DFT results

Sc2HgN [Cmcm]; r2SCAN, quasi-harmonic to first order; r²SCAN orientation-averaged coefficient of linear thermal expansion at 300 K 10.74 ppm/°C; average linear thermal expansion coefficient from 300 to 1000 K calculated with r2SCAN 11.8 ppm/°C; r2SCAN Grüneisen parameter γ at 300 K 1.61; αV BT (300 K, r²SCAN) 3.60 MPa/K
ScHfN2 [R-3m], spin-orbit: if heavy; the Boltzmann equation for a metal (on r2SCAN's electron-phonon coupling, with PBEsol's spin-orbit correction); phonon-limited electrical resistivity at 300 K (r2SCAN, including any spin-orbit correction) 11.17 micro-ohm cm; phonon-limited resistivity at 300 K along the most conductive direction (r2SCAN, with any spin-orbit correction) 11.06 micro-ohm cm; resistivity anisotropy ρ_max/ρ_min (r2SCAN, with any spin-orbit correction) 1.01; r2SCAN electron mean free path at 300 K, including any spin-orbit correction 9.7 nm; Drude transport lifetime τtr at T = 300 K 9.65 fs; ρ(300 K) for 8 nm × 8 nm wire (r2SCAN, SOC-corrected where applicable) 25.1 micro-ohm cm
Sb [Im-3m]; r2SCAN+rVV10; width of the photon-energy range with indefinite permittivity 0.00 eV; metric chroma (C*) 1; CIELAB L* 93.6; a* (+ red, − green) 1; CIELAB b* -1; smallest principal plasma frequency ħω_p 11.67 eV
σ-Ta2Al(210); DFT (r2SCAN); surface energy per unit area 2.65 J m⁻²
TiPt2Cu [I4/mmm]; DFT (r2SCAN); density ρ 14.63 g/cm³; energy relative to competing phases -80 meV atom⁻¹; atomisation energy per atom 5.81 eV per atom; DOS at the Fermi level 0.43 per eV per atom
μ-Ta6Fe7; r2SCAN, with independent particles; thin-film extinction coefficient (k) at λ = 193 nm 2.43; film n at 193 nm 1.47
Fe2Co2Ge [R-3m]; DFT (r2SCAN); B0 183 GPa
Cu2MgIn2S5 [Cm]; DD-RSH-CAM with spin-orbit coupling; calculated Eg 1.88 eV
Sc3MoN4 [P2/c]; Boltzmann equation in the hybrid HSE06; average fractional linewidth Γ/ω at T = 300 K from the HSE06 phonon BTE 1.28 %
Fe3Si [I-42m]; DFT (r2SCAN); modulus of rigidity (G) 64 GPa; Young modulus 170 GPa [measured: Fe3Si (Fm-3m): shear modulus 88 GPa (experimental value quoted from Rausch and Kayser), Young's modulus 203.07 GPa]
rhombohedral aluminum carbide [R-3m]; DFT (r2SCAN); E_f -0.22 eV per atom [measured: formation enthalpy -209.2 kJ/mol, or -0.3097 eV/atom (hexagonal, 298 K)]
Y4Au3Ge [Amm2]; DFT (r2SCAN); calculated Eg 0.00 eV
Zr5Ge2Sb2 [P2_1/c], NM calculation; r2SCAN+rVV10; atomic volume 21.1 Å³ per atom
ordered CdTe0.25Se0.25S0.5 [I-42m]; DFT (r2SCAN); magnetic moment 0.00 Bohr magnetons per atom
BaTb2Te4 [Pnma]; DFT (r2SCAN); E_f -1.85 eV per atom
hafnium germanate (HfGeO4) [I4_1/a]; DFT-PBEsol; E_f -2.67 eV per atom